## TaCo (space group Pm-3m, #221)
mBEEF results
remark: not the ground state
DOS near E_F (about ±0.2 eV): 0.356 states/eV per atom
⟨v_F⟩: 5.039 10⁵ m/s
DOS spin polarization near E_F: 24.87 %
largest on-site spin moment: 1.635 μB

## Ti5In2 (space group C2/m, #12), ε = -3% along [001], all other strain components zero
rMS-RPBEl results
DOS near E_F (about ±0.2 eV): 0.932 states/eV per atom

## Mn2CuCd (space group F-43m), on the lattice of Mn2CuIn
MVS results
DOS near E_F (about ±0.2 eV): 0.521 states/eV per atom
⟨v_F⟩: 4.832 10⁵ m/s
largest on-site spin moment: 3.991 μB

## AgCu2AsTe3S (space group Cm)
r2SCAN-L results
DOS near E_F (about ±0.2 eV): 0.151 states/eV per atom

## CaNiGa6 (space group P4/mmm, #123)
WC results
DOS near E_F (about ±0.2 eV): 0.281 states/eV per atom

## MgLaNi2Sb2 (space group P-3m1)
DFT-r2SCAN results
DOS near E_F (about ±0.2 eV): 0.505 states/eV per atom

## HfV3C3Si (space group R3m, #160), at the lattice parameters of HfTa3C3Si
DFT-r2SCAN results
DOS near E_F (about ±0.2 eV): 0.790 states/eV per atom

## tetragonal yttrium dicarbide
r2SCAN+D3(BJ)+SOC results
DOS near E_F (about ±0.2 eV): 0.240 states/eV per atom
⟨v_F⟩: 9.718 10⁵ m/s

## fluorite-type purple plague, (111) biaxial strain, ε = -1%
DFT-HSE06 results
DOS near E_F (about ±0.2 eV): 0.258 states/eV per atom
⟨v_F⟩: 12.64 10⁵ m/s

## Pt2Sn (space group P6_3/mmc, #194)
DFT-HSE06 results
DOS near E_F (about ±0.2 eV): 0.358 states/eV per atom

## Ti2CoNiSi2 (space group R3m, #160)
WC results
DOS near E_F (about ±0.2 eV): 0.675 states/eV per atom

## ε-Ti2N (space group P42/mnm), +2.4% biaxial strain in the (100) plane
r2SCAN+D3(BJ) results
DOS near E_F (about ±0.2 eV): 0.468 states/eV per atom
strain energy: 15.39 meV atom⁻¹
avg. in-plane stress (+ = tension): 8.550 GPa

## Sc4O (space group Cmce, #64), under +1.2% shear between [001] and [010]
optPBE-vdW results
DOS near E_F (about ±0.2 eV): 1.684 states/eV per atom

## AgZn5 (space group Cmmm, #65)
DFT-HSE06 results
DOS near E_F (about ±0.2 eV): 0.274 states/eV per atom
energy per atom referenced to the P-62m structure: 53.14 meV atom⁻¹

## Ti4Fe (space group I4/m)
DFT (LDA) results
DOS near E_F (about ±0.2 eV): 1.355 states/eV per atom

## BiAlH6 (space group Fm-3m, #225)
DFT (LDA) results
DOS near E_F (about ±0.2 eV): 0.111 states/eV per atom

## TiTa5NiPt (space group Pmm2)
DFT-PBEsol results
DOS near E_F (about ±0.2 eV): 0.660 states/eV per atom

## Ni2CuSn (space group Fm-3m), +3% uniaxial strain along [110]
r2SCAN+SOC results
DOS near E_F (about ±0.2 eV): 0.546 states/eV per atom
⟨v_F⟩: 5.997 10⁵ m/s
strain energy: 1.970 meV atom⁻¹
longitudinal stress in uniaxial tension (+) or compression (−): 0.943 GPa

## Sr2Zn4GeSi3 (space group P-4m2, #115)
DFT-r2SCAN results
DOS near E_F (about ±0.2 eV): 0.187 states/eV per atom

## TiCu2 (space group Cmcm)
DFT-HSE06 results
DOS near E_F (about ±0.2 eV): 0.182 states/eV per atom

## Pd3GeSe5 (space group R3, #146)
LAK results
DOS near E_F (about ±0.2 eV): 0.316 states/eV per atom

## Nb3Si2 (space group P4/mbm, #127), (110) biaxial strain, ε = -1%
DFT (LDA) results
DOS near E_F (about ±0.2 eV): 0.705 states/eV per atom

## Sn3Be2Se4Te (space group R3m, #160), at the lattice parameters of Cd3Be2Se4Te
DFT-HSE06 results
DOS near E_F (about ±0.2 eV): 0.205 states/eV per atom

## Ag7Cu (space group Cmmm, #65)
LDA (VWN) results
DOS near E_F (about ±0.2 eV): 0.246 states/eV per atom

## NaBaCdSb (space group P4/nmm)
DFT-HSE06 results
remark: doubtful
DOS near E_F (about ±0.2 eV): 0.338 states/eV per atom

## Hg2ZnSb2 (space group P3m1, #156), (0001) biaxial strain, ε = +1%
DFT (LDA) results
DOS near E_F (about ±0.2 eV): 0.442 states/eV per atom

## Ca2PtNi3 (space group R-3m, #166)
r2SCAN+rVV10 results
DOS near E_F (about ±0.2 eV): 0.845 states/eV per atom

## SnSbAs2 (space group R3m, #160)
HISS results
DOS near E_F (about ±0.2 eV): 0.471 states/eV per atom
⟨v_F⟩: 6.722 10⁵ m/s

## ZrScC4 (space group P6/mmm, #191)
BEEF-vdW results
DOS near E_F (about ±0.2 eV): 0.274 states/eV per atom

## Ti5Co4Ag (space group P4/mmm, #123), +1.5% uniaxial deformation along [110]
DFT-r2SCAN results
DOS near E_F (about ±0.2 eV): 0.624 states/eV per atom
DOS spin polarization near E_F: 56.56 %
largest on-site spin moment: 1.252 μB

## Co2RuAl4 (space group R3m, #160)
HISS results
remark: doubtful: the average over energy may be far from the value at the Fermi level itself, and can even change the other way
DOS near E_F (about ±0.2 eV): 0.313 states/eV per atom

## Ta2AlC MAX phase
DFT-PBEsol results
DOS near E_F (about ±0.2 eV): 0.343 states/eV per atom
Voigt–Reuss–Hill shear modulus: 131.5 GPa
Hill-averaged Young's modulus: 325.6 GPa
C11: 362.2 GPa
C12: 123.3 GPa
C13: 136.9 GPa
experiment: shear modulus = 121 GPa (211 MAX phase), Young's modulus = 292 GPa (polycrystal, experiment)